Computed values

| crystal | symmetry | case | measured | method | remark | result |
|---|---|---|---|---|---|---|
| NiRuSi4 | P4/mmm | - | - | PBE | - | density of states within about 0.4 eV of the Fermi level 0.337 states/eV per atom |
| ordered Ag2S0.5Se0.5 | Amm2 | neutral interstitial Cu, relative to the pure elements, supercell of 24 atoms | - | PBE | - | formation energy 0.92 eV |
| Ce2NAs | - | (11-20)-oriented slab, thickness: approx. 8 Å, indexing: ordered cell | - | r²SCAN | - | density of states within about 0.2 eV of the Fermi level 2.437 states/eV per atom |
| VMo3N4 | P-3m1 | neutral vacancy on the Mo sublattice (site 1 of 2), relative to the pure elements, supercell of 32 atoms | - | PBEsol | - | formation energy 2.11 eV |
| ScAlCTe | R3m | neutral vacancy on the Sc sublattice, relative to the pure elements, supercell of 28 atoms | - | PET-OMat-S (machine-learned potential) | - | formation energy 5.88 eV |
| CuAu-ordered In0.5Ga0.5Sb | - | neutral vacancy on the In sublattice, 32 atoms/cell | - | PBEsol | - | mean outward shift of the defect site's first shell of neighbours -0.493 Å; largest shift of a host atom 0.497 Å |
| (010) Ca2SnO4 surface | Pbam | 4.8 Å thick film | - | PBEsol | - | mean distance to the nearest neighbour 2.102 Å; distance between the film's outermost nuclei 3.528 Å; shortest distance between two atoms 2.040 Å |
| ordered Hf0.5Ti0.5Si0.5Ge0.5O4 | I-4m2 | - | - | PBE+U | - | hole mass (harmonic mean over directions) 2.268 m_e; energy of mixing from HfTiSi2O8 and HfTiGe2O8 in the I-4m2 structure -3.712 meV/atom |
| Ga2AlPAs2 | P3m1 | - | - | PET-OMAD-S (machine-learned potential) | - | lowest optical phonon at the zone centre (negative if imaginary) 53.05 cm⁻¹ |
| (010) FeNiB2 surface | Amm2 | 8.6 Å thick film | - | RPBE | doubtful: it includes the strain energy of another functional's geometry | surface energy 2.81 J/m2 |
| Al4As3P | P63mc | - | - | LDA | doubtful: it includes the strain energy of another functional's geometry | energy of mixing from AlAs and AlP in the P63mc structure 2.620 meV/atom |
| MgCdHgTe3 | P3m1 | Sb-for-Te substitution (next to 4 Mg), substituted fraction x = 1/24 | - | PBE | doubtful: the moment doesn't fit the electron count, so bands are partly filled on this k-mesh | net spin moment of the cell 0.543 μB; largest spin moment on one atom 0.111 μB |
| Janus SnSSe | P3m1 | 2D form, 2 monolayers | - | PBE+D3(BJ) | - | cleavage energy 0.36 J/m2 |
| (0001) SnO2 surface | P3121 | 8.3 Å thick film | SnO2 (P42/mnm): ionisation energy = 7.9 eV | PBE | - | ionization potential 7.58 eV |
| ZrSiO4 | F-43m | neutral vacancy on the Si sublattice, 24 atoms/cell | - | PBE | - | mean outward shift of the defect site's first shell of neighbours -0.040 Å; largest shift of a host atom 0.952 Å |
| rock-salt TaC | Fm-3m | - | - | revPBE | - | density of states within about 0.4 eV of the Fermi level 0.318 states/eV per atom |
| (100) In3PAsSb surface | Imm2 | 6.5 Å thick film | - | r²SCAN | - | surface energy 0.58 J/m2 |
| (010) m-HfO2 surface | - | 5.2 Å thick film | - | HSE06@PBE | - | ionization potential 5.05 eV |
| (11-20) MgZn2Te3 surface | P3m1 | 8.7 Å thick film | - | HSE06@PBE | - | theoretical smallest direct gap 2.796 eV |
| marcasite CrSb2 | - | - | ordered moment = 1.9 μB (orthorhombic marcasite, for Cr, neutron diffraction) | PBEsol | - | density of states within about 0.2 eV of the Fermi level 0.557 states/eV per atom; spin polarisation near the Fermi level -92.50 %; largest spin moment on one atom 2.009 μB |
| (100) Si5C surface | I-4m2 | 3.6-Å-thick slab passivated with hydrogen | - | r²SCAN | - | electron affinity 3.32 eV |
| ordered SrTe0.25S0.75 | Pm-3m | - | - | r²SCAN | - | hole mass (harmonic mean over directions) 0.474 m_e; shear modulus (Hill average) 30.51 GPa; Young's modulus (Hill average) 74.92 GPa; highest zone-centre vibration of the computed cell 192.3 cm⁻¹; energy of mixing from SrTe and SrS in the Fm-3m structure 87.64 meV/atom; Poisson's ratio (Hill average) 0.228 |
| C15 ScAl2 | Fd-3m | Zr substituting for Sc, 1 in 8 | - | PBE | doubtful: it includes the strain energy of another functional's geometry | substitution energy -0.17 eV |
| NaCuO2 | C2/m | - | volume = 11.44 Å³/atom (diffraction) | PBE | - | volume 12.2 Å³/atom |
| (010) ordered Hf0.5Zr0.5O2 surface | Pmmn | 3.6 Å thick film | - | PBE | - | electron affinity 2.41 eV |
| 1T-PtSe2 | P-3m1 | sheet, 4 layers | - | PBE | doubtful | work function 4.66 eV |
| NbSnS4 | - | Al-for-Sn substitution in a sheet, x_Al = 25% | - | PBEsol | - | height between the outermost atoms 3.032 Å; mean distance from the doped site to its 6 nearest neighbours 2.433 Å; change in area per atom -2.093 % |
| Mg2AgZn | Fm-3m | neutral Zn-on-Mg antisite, 32-atom cell | - | PBE | - | density of states within about 0.4 eV of the Fermi level 0.282 states/eV per atom |
| 1T-CrTe2 | - | - | a = 3.788, c = 6.103 Å (powder X-ray diffraction) | rVV10 | - | lattice constant a 3.869 Å; lattice constant c 6.172 Å; density 6.377 g/cm³; mean distance to the nearest neighbour 2.723 Å; mean spacing of the layers 6.172 Å |
| FePd | R-3m | (11-20) surface, 5.4 Å film | - | PBEsol | - | magnetic moment 1.66 μB/atom |
| SnZrSi2O8 | Pmmm | - | - | r²SCAN | - | volume 10.3 Å³/atom |
| ordered Ga0.6Al0.4As0.2Sb0.8 | Imm2 | - | - | r²SCAN | - | lattice constant a 4.293 Å; lattice constant b 4.298 Å; lattice constant c 30.11 Å |